Calculated properties

DFT (PBEsol) gives the (001) surface of PtSn4 (space group Ccce) (6.4 Å film) a vacuum work function of 4.26 eV. Experimentally, PtSn4 (orthorhombic PtSn4, Ccce) has a work function of 4.7 eV (film, (010) face, photoemission secondary electron cut-off). PET-OMAD-S (machine-learned potential) gives ordered Ta0.5Nb0.5N (space group P-6m2) a lowest optical phonon frequency at Γ (imaginary shown as negative) of 161.8 cm^-1. DFT (PBEsol) gives a neutral Hg-on-Zn antisite (site 1 of 2) in ordered Hg0.25Zn0.75S (space group P-4m2) (under +1.2% of biaxial strain in the (001) plane (on the ordered crystal's own axes), 32-atom cell) a mean radial shift ⟨Δr⟩ of the defect's first neighbours (negative if inward) of 0.169 Å and a largest displacement of a host atom of 0.178 Å. rev-vdW-DF2 predicts that 1T-tin diselenide (space group P-3m1) has an effective mass of electrons of 0.26 m₀. In the lab, SnSe2 (P-3m1) shows an electron mass of 0.4 m_e (single crystal, effective mass, n-type, uncertainty 0.2). DFT (r2SCAN) predicts that As substituting for S (site 2 of 4) in HfZrS2Te2 (space group Pm) (25% As) has a DOS near EF (about ±0.4 eV) of 0.249 states/eV per atom. DFT (r2SCAN) predicts that a neutral Ge vacancy in Si3GeSn2 (space group P3m1) (24-atom cell) has a mean radial shift ⟨Δr⟩ of the defect's first neighbours (negative if inward) of -0.498 Å and a largest displacement of a host atom of 1.234 Å. SevenNet-0+D3(BJ) (machine-learned potential) predicts that a 2D sheet of matlockite-type SrFI (2 layers) has a lowest optical phonon frequency at Γ (imaginary shown as negative) of 14.51 cm^-1. DFT-LDA gives NbWS3Se (space group P3m1) (remark: doubtful) a DOS near EF (about ±0.4 eV) of 0.376 states/eV per atom. r²SCAN+D3(BJ) predicts that a neutral S vacancy in orthorhombic silicon disulfide (space group Ibam) (36-atom cell) has a mean radial shift ⟨Δr⟩ of the defect's first neighbours (negative if inward) of -0.025 Å and a largest displacement of a host atom of 0.338 Å. DFT (PBE) predicts that a (0 0 1)-oriented ScBN2 surface (space group C2/m) (14.6 Å film) has a vacuum work function of 4.30 eV. rSCAN predicts that a neutral N vacancy in NaNCO (space group R3m) (32-atom cell) has a net magnetic moment of the simulation cell (spin only) of 1 Bohr magnetons and a largest atomic spin magnetic moment of 0.327 Bohr magnetons. revPBE predicts that the (100) surface of MgSiO3 (space group C2/m) (18.8 Å film) has a calculated VBM–CBM gap of 4.51 eV. As measured, bulk MgSiO3 (enstatite, Pbca) has a band gap of 8.8 eV (300 K, normal-incidence specular reflectance). optB88-vdW predicts that Sc2GaAlO6 (space group Cm) (remark: doubtful: it includes the strain energy of another functional's geometry) has a formation enthalpy of -3.21 eV per atom. MACE-MPA-0 (machine-learned potential) gives ordered In0.25Ga0.75Sb (space group Pmm2) a Debye temperature from elastic constants of 219.3 K. PBEsol0 predicts that a (1 0 0)-oriented lithium thiophosphate surface (space group I-42m) (13.9 Å film) has an ionization potential of 6.84 eV. SCAN gives a (1 1 0)-oriented 3C-silicon carbide surface (9.2 Å film, hydrogen-capped) an ionization potential of 5.27 eV.